At the LDA level, a (11-20) slab of Pb3S2Se [P-3m1] (8.6 Å thick layer) shows an EA of 3.72 eV.
At the HSE level, the (11-20) surface of In2GaPAs2 [P3m1] (4.2 Å film) shows an EA of 3.37 eV.
At the GGA-PBE level, a (110) slab of zinc-blende InN (14.1 Å thick layer) shows an EA of 4.82 eV. Experimentally, InN (P63mc) has an electron affinity of 5.8 eV (approximate).
At the PBE+D3(BJ) level, the (010) surface of BeZn2S2Te [Imm2] (3.9 Å film) shows an EA of 2.75 eV.
At the r²SCAN+rVV10 level, a nanosheet of Sn2S3Se [Pm] (3-layer stack) (remark: doubtful) shows an EA of 5.19 eV.
According to HSE06@PBE, a (0001) slab of quartz (SiO2) [P3_221] (7.3 Å thick layer) has an EA of 4.34 eV. As measured, SiO2 (amorphous) has an electron affinity of 0.9 eV (298 K).
At the rSCAN level, a nanosheet of epsilon-InSe (2-layer stack) shows an EA of 4.57 eV. Measurements on InSe (layered, R3m) find an electron affinity of 4.45 eV (few layers).
According to SCAN, a (11-20) slab of scandium aluminum nitride (Sc3AlN4) [R-3m] (4.7 Å thick layer) has an EA of 3.27 eV.
At the GGA-PBEsol level, a (111) slab of cuprite (Cu2O) (4.9 Å thick layer) shows an EA of 4.44 eV. In the lab, Cu2O (Pn-3m) shows an electron affinity of 3.1 eV (approximate value).
According to GGA-PBE, a sheet of WMo2S6 [Cm] (1 layer) has an EA of 4.12 eV.
According to GGA-PBE, a (11-20) slab of K2ClBr [R-3m] (9.0 Å thick layer) has an EA of 1.55 eV.
At the rev-vdW-DF2 level, a nanosheet of molybdenum tungsten selenide (MoWSe4) [C2/m] (2-layer stack) shows an EA of 3.88 eV.